Computed values

MgGe8Te2 in P-3m1 was studied in r²SCAN+rVV10, where its bulk modulus B0 equals 61 GPa.
MnP-type ZrTe in Pnma was studied in r²SCAN+rVV10, where its density equals 7.42 g cm⁻³, its energy relative to competing phases equals 32 meV per atom, its atomization energy per atom equals 5.28 eV per atom and its D(EF) equals 0.37 per eV per atom.
γ-GaSe was studied in vdW-DF-cx, where its heat of formation equals -0.5 eV per atom. Experiment gives GaSe (phase not stated) a formation enthalpy of -146.4 kJ/mol (298 K).
Within DFT-r2SCAN, MgHf3N in Cmcm is found to have a mean atomic volume of 18 A^3/atom.
Within r²SCAN+rVV10, Zn2GaSbN4 in Pna2_1 is found to have a mean atomic volume of 12 A^3/atom.
Within DFT-r2SCAN, IrPt in C2/m (slab: large) is found to have a *H2O adsorption energy ΔE from r2SCAN of -0.59 eV, a *NH3 adsorption energy ΔE from r2SCAN of -1.32 eV and a ΔEad(H2O) − ΔEad(NH3) from DFT with r²SCAN of 0.73 eV.
The (331) surface of Heusler ScPd2Sn in Fm-3m was studied in DFT-r2SCAN, where its WF equals 4.3 eV.
Within DFT-r2SCAN, HfTaCuAl3 in R3m is found to have a √⟨v_F²⟩ of 3.38 10⁵ m/s, a plasma frequency along the a axis of 2.79 eV, an unscreened plasma frequency along b of 2.79 eV and an ωp (E ∥ c) of 2.65 eV.
Within DFT-r2SCAN, CuMg4V3O12 in I-42d is found to have a mean atomic volume of 11 A^3/atom.
Within DFT-r2SCAN, CoPd5 in Cmmm is found to have a mean atomic volume of 14 A^3/atom.
Within DFT-HSE06, CaLa4Si3O13 in P-3 is found to have a calculated lowest direct bandgap of 6.43 eV.
Within DFT-r2SCAN, Zr4Ge3As4Te in Pmm2 is found to have a mean atomic volume of 20 A^3/atom.
Within DFT-r2SCAN, TlW2O6 in Cmmm is found to have a bulk modulus B0 of 110 GPa.
Within HSE06+D3, HgZnBiI in Pmma is found to have a mean atomic volume of 32 A^3/atom.
Within DFT-r2SCAN, NaMgAlH6 in P321 is found to have a shear elastic modulus of 28 GPa and an elastic modulus (E) of 69 GPa.
The (110) surface of CaAu5Al in I-4m2 was studied in RPA, on RPBE's structures, where its CO adsorption energy (RPA) equals -0.31 eV.
Ti2ON in P-62m was studied in DFT-r2SCAN, where its net magnetic moment μ equals 0.0 μB per atom.
Sn12Ge11TeO48 in P2/m was studied in B3LYP, where its net magnetic moment μ equals 0.0 μB per atom.
Within DFT-r2SCAN, Sm4CdZnPd2O12 in P-1 is found to have a density of 7.92 g cm⁻³ and an energy relative to competing phases of 15 meV per atom.
Within DFT-r2SCAN, ScHf7N10 in P1 is found to have a mean atomic volume of 13 A^3/atom.
Nb3C2O2 in P-3m1 was studied in DFT-r2SCAN, where its calculated E_gap equals 0.0 eV.
CdZnPBr in I2_12_12_1 was studied in DFT-HSE06, where its calculated lowest direct bandgap equals 2.29 eV.
Within DFT-r2SCAN, TlIO3 in R3m is found to have a self-trapping energy of the hole polaron of 0.62 eV and a hole polaron level depth (ε_pol − E_VBM) of 1.89 eV.
Within r²SCAN+rVV10, 1T'-WTe2 in P2_1/m is found to have a calculated E_gap of 0.0 eV. Experimentally, WTe2 (1T' monolayer, Pmn21) has a band gap of 0.06 eV (monolayer, film, ARPES).